Q: What does PBE give for the (11-20) surface of RhCo (R-3m) (4.0 Å film)?
A: The work function is 4.3 eV.

Q: What does vdW-DF2 give for a (11-20)-oriented surface of La3ScGe3 (P-6m2, hexagonal) (11.7 Å thick film)?
A: The work function is 2.8 eV.

Task: estimate the PBE+D3(BJ) result for an ultrathin sheet of VPt2Se6 (C2/m, monoclinic) (thickness 1 layer) (remark: doubtful: the cell's symmetry or starting geometry may have kept it from a lower structure).
Answer: work function 5.2 eV

Task: estimate the PBEsol result for a (0 0 1)-oriented surface of Co (Fd-3m, cubic) (4.3 Å thick film).
Answer: work function 3.3 eV
In experiments on Co (P63/mmc), the work function is 5 eV (UPS).

Q: What does PBE give for the (010) surface of AuSe (C2/m) (5.6 Å film)?
A: The work function is 4.7 eV.

Q: What does PBE give for the (110) surface of Na2SeO (P4/mmm) (4.1 Å film)?
A: The work function is 4.0 eV.

Q: What does PBE give for the (100) surface of Nb4CN2 (I4/mmm) (11.1 Å film)?
A: The work function is 3.4 eV.

Q: What does PBE give for a (10-10)-oriented surface of delta2-MoN (5.0 Å thick film)?
A: The work function is 4.9 eV.
When MoN (phase not stated) is measured, the work function is 5.33 eV (capacitor top electrode material).

Q: What does optB88-vdW give for a (1 1 1)-oriented surface of L12 TaIr3 (Pm-3m, cubic) (6.8 Å thick film)?
A: The work function is 5.0 eV.

Task: estimate the PBE+D3(BJ) result for a (0 1 0)-oriented surface of Ag2Cu3Al5 (C2/m, monoclinic) (8.3 Å thick film).
Answer: work function 4.7 eV

Task: estimate the PBE result for a (1 1 0)-oriented surface of tetragonal LaC2 (8.4 Å thick film).
Answer: work function 2.5 eV

Q: What does AM05 give for the (11-20) surface of MnNiTe2 (R-3m) (7.6 Å film) (remark: doubtful)?
A: The work function is 4.3 eV.